Calculated properties

BaGa₂SiSe₆ [P1, No. 1] by hybrid DFT (HSE06) => calculated direct band gap 3.29 eV [experimental value: BaGa2SiSe6 (trigonal, R3): band gap 2.88 eV]
Na2WO4 [C2/c] by r²SCAN+rVV10 => calculated direct band gap 3.99 eV
Hg2AlF5·2H2O [I4cm] by hybrid DFT (HSE06) => calculated direct band gap 4.38 eV
NbHS₂ [P6₃/mmc, No. 194] by DFT (r2SCAN) => calculated direct band gap 2.52 eV
NbSbO₄ [Pnna, No. 52] by hybrid DFT (HSE06) => calculated direct band gap 3.75 eV [experimental value: NbSbO4 (Pna21): band gap 3.12 eV (powder)]
CaMgCdBr₆ [P312, No. 149] by hybrid DFT (HSE06) => calculated direct band gap 4.61 eV
Hf₃TcNi₂Sb₃ [Imm2, No. 44] by DFT (r2SCAN) => calculated direct band gap 0.69 eV
Tl₃AsO₄ [P6₃, No. 173] by hybrid DFT (HSE06) => calculated direct band gap 3.48 eV
SrNb₂O₄ [Pbcm, No. 57] by hybrid DFT (HSE06) => calculated direct band gap 2.22 eV
AgInSe₂ [R3̄m, No. 166] by hybrid DFT (HSE06) => calculated direct band gap 0.22 eV [experimental value: AgInSe2 (I-42d): band gap 1.18 eV]
MgBe₂Cl₆ [C222, No. 21] by r²SCAN+rVV10 => calculated direct band gap 6.36 eV
RbNa₂PO₄ [I4̄2m, No. 121] by hybrid DFT (HSE06) => calculated direct band gap 6.21 eV
BaBe₂Cl₆ [C2, No. 5] by r²SCAN+rVV10 => calculated direct band gap 5.63 eV
TiSiSe₄ [C2/m, No. 12] by hybrid DFT (HSE06) => calculated direct band gap 1.18 eV
Li₂GeTe₂ [Pmn2₁, No. 31] by hybrid DFT (HSE06) => calculated direct band gap 1.27 eV
CsZnPO₄ [Pnma, No. 62] by hybrid DFT (HSE06) => calculated direct band gap 5.98 eV
BiCl [C2/m, No. 12] by hybrid DFT (HSE06) => calculated direct band gap 0.82 eV
LiTl₂IrCl₆ [P3̄m1, No. 164] by hybrid DFT (HSE06) => calculated direct band gap 3.38 eV
KCdGeF₇ [C2, No. 5] by hybrid DFT (HSE06) => calculated direct band gap 6.52 eV
TlCrSnS4 [P2/m] by hybrid DFT (HSE06) => calculated direct band gap 1.83 eV
SrHgGeSe₄ [Ama2, No. 40] by hybrid DFT (HSE06) => calculated direct band gap 2.06 eV [experimental value: optical gap 2.42 eV (at an unstated temperature)]
RbTl₂BSe₃ [P2₁, No. 4] by hybrid DFT (HSE06) => calculated direct band gap 2.50 eV, calculated E_g^SOC 2.16 eV
tetragonal BaTiO₃ by hybrid DFT (HSE06) => calculated direct band gap 3.77 eV [experimental value: smallest direct gap 3.05 eV (298 K, optical absorption)]
TlPdPS₄ [I4/mcm, No. 140] by hybrid DFT (HSE06) => calculated direct band gap 2.33 eV